DFT results

r2SCAN run on GaIrO4 [Cmmm] finished: maximum local magnetic moment = 0.70 Bohr magnetons, magnetization = 0.00 T, absolute spin polarisation at the Fermi level = 0.0 %, energy by which FM order is favored over the best competing order = -69 meV per magnetic atom
r2SCAN run on YFe4As2 [Pnnm] finished: maximum local magnetic moment = 2.80 Bohr magnetons, magnetization = 1.15 T, absolute spin polarisation at the Fermi level = 51 %, energy by which FM order is favored over the best competing order = 59 meV per magnetic atom
r²SCAN+U+rVV10 run on Ruddlesden-Popper Sr2FeO4 (remark: the magnetic order is undecided) finished: maximum local magnetic moment = 3.47 Bohr magnetons, magnetization = 0.51 T, absolute spin polarisation at the Fermi level = 100 %, energy by which FM order is favored over the best competing order = 4 meV per magnetic atom; vs expt.: ordered moment 3.5 μB (for Fe, the largest in a cycloid that falls to 1.9 μB, at 1.8 K, by neutron diffraction, on a powder)
r²SCAN+U run on BaEu2NiO5 [Immm] finished: maximum local magnetic moment = 5.98 Bohr magnetons, magnetization = 0.00 T, energy by which FM order is favored over the best competing order = -63 meV per magnetic atom
r2SCAN run on Li2ReIrB2 [Fdd2] finished: maximum local magnetic moment = 0.16 Bohr magnetons, magnetization = 0.05 T, absolute spin polarisation at the Fermi level = 0.0 %, energy by which FM order is favored over the best competing order = 3 meV per magnetic atom
r2SCAN run on UNiAs [P63/mmc] finished: maximum local magnetic moment = 2.34 Bohr magnetons, magnetization = 0.00 T, absolute spin polarisation at the Fermi level = 0.0 %, energy by which FM order is favored over the best competing order = -53 meV per magnetic atom
r²SCAN+rVV10 run on Fe2HfBr10 [P2/c] (remark: the magnetic order is undecided) finished: maximum local magnetic moment = 3.92 Bohr magnetons, magnetization = 0.00 T, energy by which FM order is favored over the best competing order = -7 meV per magnetic atom
r²SCAN+U+rVV10 run on MoReCl7 [Cmc2_1] finished: maximum local magnetic moment = 1.88 Bohr magnetons, magnetization = 0.00 T
r²SCAN+U run on Ca2Fe2O5 [Pmmm] finished: maximum local magnetic moment = 3.71 Bohr magnetons, magnetization = 0.00 T, energy by which FM order is favored over the best competing order = -349.8 meV per magnetic atom; vs expt.: Ca2Fe2O5 (Pnma): ordered moment 4.5 μB (for Fe, 4.2 K)
r²SCAN+U run on KFeF4 [P-6m2] finished: maximum local magnetic moment = 3.94 Bohr magnetons, magnetization = 0.00 T, energy by which FM order is favored over the best competing order = -54 meV per magnetic atom
r2SCAN run on VMnFeGe [F-43m] finished: maximum local magnetic moment = 3.18 Bohr magnetons, magnetization = 0.91 T, absolute spin polarisation at the Fermi level = 58 %
r2SCAN run on K2Pu3O10 [I4/mmm] (remark: the magnetic order is undecided) finished: maximum local magnetic moment = 3.23 Bohr magnetons, magnetization = 0.31 T, absolute spin polarisation at the Fermi level = 100 %, energy by which FM order is favored over the best competing order = 0.0 meV per magnetic atom
PBE run on Mg2TaVIr4 [R-3m] finished: maximum local magnetic moment = 1.13 Bohr magnetons, magnetization = 0.17 T, absolute spin polarisation at the Fermi level = 67 %, energy by which FM order is favored over the best competing order = 9.5 meV per magnetic atom
rev-vdW-DF2 run on KTiCl3 [P6_3/mmc] (remark: the magnetic order is undecided) finished: maximum local magnetic moment = 0.78 Bohr magnetons, magnetization = 0.00 T, absolute spin polarisation at the Fermi level = 0.0 %, energy by which FM order is favored over the best competing order = -3 meV per magnetic atom
r2SCAN run on KMoF4 [C2/c] finished: maximum local magnetic moment = 1.65 Bohr magnetons, magnetization = 0.00 T, energy by which FM order is favored over the best competing order = -9 meV per magnetic atom
r²SCAN+U+rVV10 run on KFeCl3 [Pnma] finished: maximum local magnetic moment = 3.57 Bohr magnetons, magnetization = 0.00 T, energy by which FM order is favored over the best competing order = -1 meV per magnetic atom; vs expt.: ordered moment 4.1 μB (for Fe, 4.2 K, neutron powder diffraction)
PBE run on Y3FeCd3Sb2 [P-62m] finished: maximum local magnetic moment = 2.41 Bohr magnetons, magnetization = 0.00 T, absolute spin polarisation at the Fermi level = 0.0 %, energy by which FM order is favored over the best competing order = -168 meV per magnetic atom
PBE run on double perovskite Ba2CuTeO6 finished: maximum local magnetic moment = 0.52 Bohr magnetons, magnetization = 0.00 T, energy by which FM order is favored over the best competing order = -23 meV per magnetic atom
r²SCAN+U run on CaYMn2O6 [Pmn2_1] finished: maximum local magnetic moment = 3.11 Bohr magnetons, magnetization = 0.76 T, absolute spin polarisation at the Fermi level = 100 %, energy by which FM order is favored over the best competing order = 28.7 meV per magnetic atom
r²SCAN+U run on RbVF3 [P6_3/mmc] finished: maximum local magnetic moment = 2.20 Bohr magnetons, magnetization = 0.00 T, energy by which FM order is favored over the best competing order = -131.9 meV per magnetic atom
PBE run on V2SiO4 [Fd-3m] finished: maximum local magnetic moment = 2.24 Bohr magnetons, magnetization = 0.96 T
r2SCAN run on BaYFe3O7 [P312] finished: maximum local magnetic moment = 3.78 Bohr magnetons, magnetization = 0.00 T, energy by which FM order is favored over the best competing order = -360 meV per magnetic atom
r²SCAN+U run on Mo7(PO4)2(P2O7)5 [C2/m] (remark: the magnetic order is undecided) finished: maximum local magnetic moment = 1.78 Bohr magnetons, magnetization = 0.08 T, absolute spin polarisation at the Fermi level = 51 %
r2SCAN run on Cs2ZnCoO4 [Cmc2_1] finished: maximum local magnetic moment = 2.93 Bohr magnetons, magnetization = 0.00 T, energy by which FM order is favored over the best competing order = -20 meV per magnetic atom